tetragonal ordered Nb3Mo0.25W0.75 (I4/mmm, tetragonal), -1% (001) biaxial strain by DFT (PBEsol) => cell volume per atom 16.7 Å^3/atom
rhombohedral MgPb4Se5 (R-3m, rhombohedral) by DFT (r2SCAN) => heat of formation -0.81 eV atom⁻¹
gray selenium, [0001], [1-100] shear strain component = +1.5% by r²SCAN+D3(BJ) (remark: doubtful: it relaxed to a cell whose proportions differ from the given one's by over 8%) => strain energy 0.429 meV atom⁻¹, shear stress 0.335 GPa
monoclinic O7Sb2Zn2 (C2/m, monoclinic), uniaxial strain ε = -1.2% along [001] by PET-OMat-S (machine-learned potential) => cell volume per atom 15.0 Å^3/atom
In3AlN2P2 (Cm) by hybrid DFT (HSE06) => theoretical bandgap energy 0.00 eV
Zr2TiS6 (P-31m) by r²SCAN+rVV10 => ρ 3.601 g cm⁻³, nearest-neighbor distance averaged over all atoms 2.474 angstrom, a 6.223 angstrom, lattice parameter c 5.813 angstrom, average nearest-neighbor distance at the 6-coordinate Zr site 2.555 angstrom
tetragonal Ge2Mn2U (I4/mmm, tetragonal), +1.2% (001) biaxial strain by hybrid DFT (HSE06) (remark: doubtful) => cell volume per atom 19.8 Å^3/atom [measured: unstrained Ge2Mn2U (I4/mmm): volume 17.12 Å³/atom (diffraction)]
tetragonal InMg5Ni (P4/mmm, tetragonal), +0.75% (001) biaxial strain by DFT (r2SCAN) (remark: doubtful) => strain energy 0.374 meV atom⁻¹